Simulation summary

Mg3Zn3Se4Te2 [P3m1] | M06 | computed direct band gap: 2.459 eV
Co₂VGeSi₂ [P4/mmm] | PBEsol | DOS near E_F (about ±0.2 eV): 0.770 states/eV per atom | spin polarisation in the vicinity of the Fermi level: -5.46 % | max. atomic spin moment m_s: 0.240 μB
Pb₂SnTiO₆ [Fm-3m], ε_biax = +2.25% in the (001) plane | SevenNet-l3i5 (machine-learned potential) | E_strain: 10.87 meV atom⁻¹ | mean in-plane stress σ_∥ (positive = tensile): 5.626 GPa
EuAuTeF [P4/nmm] | r²SCAN | elastic constant C13: 50.63 GPa | elastic constant C33: 61.60 GPa | elastic constant C44: 5.07 GPa | max. atomic spin moment m_s: 6.822 μB | Poisson's ratio (Voigt–Reuss–Hill average): 0.417 | polycrystalline longitudinal sound velocity: 2.777 km/s
Rb₂SrCdAs₂ [P-4m2] | r²SCAN | computed E_gap: 0.86 eV
InBi [P4/nmm], +2.4% biaxial strain in the (110) plane | HSE12 | computed E_gap: 0.00 eV
PbMgLa₂O₅ [Immm], lattice parameters set to BaMgLa₂O₅ values | PBEsol+D3 | computed direct band gap: 2.039 eV
BaAu₂SiSe₄ [I222] | BLYP | directional harmonic mean hole mass ⟨1/m_h*⟩⁻¹: 0.528 m0
C₃H₆N₈O [P2₁/c] | r2SCAN+D3(BJ) | lowest q = 0 optical phonon frequency ν_opt (minus sign if imaginary): 52.31 cm-1
WC-type NbN [P-6m2], +3% shear strain between [11-20] and [1-100] | LDA | DOS near E_F (about ±0.2 eV): 0.117 states/eV per atom | E_strain: 5.811 meV atom⁻¹ | τ_shear: 5.988 GPa
ordered Ba₀.₂₅Sr₀.₇₅ZrO₃ [P-42m], +1% (001) biaxial strain, out-of-plane dimension fixed | PBEsol | average electron effective mass: 0.66 m0
ordered Sr₀.₅Ca₀.₅Sn₀.₅Ge₀.₅Se₂ [P-1] | r²SCAN (remark: doubtful) | directional harmonic mean hole mass ⟨1/m_h*⟩⁻¹: 0.603 m0
Ti₂Ru₇ [Fmmm] | r2SCAN+rVV10 | mean atomic volume: 14.4 Å^3/atom
Nb₂Cr₃Mo₄ [P-3m1] | MACE-MPA-0 (machine-learned potential) (remark: without LO-TO splitting) | top zone-centre optical mode: 258 cm-1
chalcopyrite CdSiAs₂, -1% axial strain in the [001] direction | HSE06 | a-axis lattice constant: 5.934 angstrom | cell length c: 10.84 angstrom | mass per unit volume: 5.052 g/cm^3 | mean nearest-neighbour distance: 2.432 angstrom | shortest center-to-vertex distance in the As coordination polyhedron: 2.359 angstrom | distance from arsenic to the furthest atom in its first coordination sphere: 2.651 angstrom [experiment: unstrained CdSiAs2 (I-42d): a = 5.885, c = 10.881 Å (experimental value quoted from earlier work); unstrained CdSiAs2 (chalcopyrite, I-42d): density = 5.12 g/cm³ (298 K, X-ray)]
CdAs₂ [I4₁22], ε_biax = -0.8% in the (100) plane | HSE06 | computed E_gap: 0.95 eV [experiment: unstrained CdAs2 (tetragonal, I4122): band gap = 1.0 eV]
CrMnO₂F₂ [Cmmm] | PBEsol+DMFT | maximum dynamically screened moment of a d shell in the paramagnetic state: 3.936 μB | maximum instantaneous local moment of a d shell: 3.997 μB
NbRuMo₆ [P4/mmm] | MS-B86bl | DOS near E_F (about ±0.2 eV): 0.846 states/eV per atom
In2Si2O7 [P21/c], on the lattice of Y2Si2O7 | r²SCAN | mean nearest-neighbour distance: 1.742 angstrom | In-site bond length averaged over the 6 nearest neighbours: 2.252 angstrom
Ni8B3C [P422], -1.2% biaxial strain in the (110) plane | HSE06 | mean atomic volume: 8.3 Å^3/atom
PuBr3-type NdBr₃ | rev-vdW-DF2 | a-axis lattice constant: 4.126 angstrom | cell length b: 12.60 angstrom | cell length c: 9.080 angstrom | mass per unit volume: 5.402 g/cm^3 | mean nearest-neighbour distance: 2.962 angstrom [experiment: a = 4.11, b = 12.65, c = 9.16 Å (on the paper's own axes), density = 5.3 g/cm³ (orthorhombic, 298 K)]
Se₂S [P2₁], under 2 GPa pressure | r2SCAN+D3(BJ) | a-axis lattice constant: 3.888 angstrom | cell length b: 7.864 angstrom | cell length c: 4.732 angstrom | mass per unit volume: 4.363 g/cm^3 | mean nearest-neighbour distance: 2.219 angstrom | shortest center-to-vertex distance in the Se coordination polyhedron: 2.211 angstrom
BaScB2O6 [R-3], +1% uniaxial strain along [1-100] | r²SCAN | computed E_gap: 0.00 eV
MoPt3 [Pm-3m], -1.5% biaxial strain in the (001) plane | HSE06 (remark: doubtful) | mean atomic volume: 15.1 Å^3/atom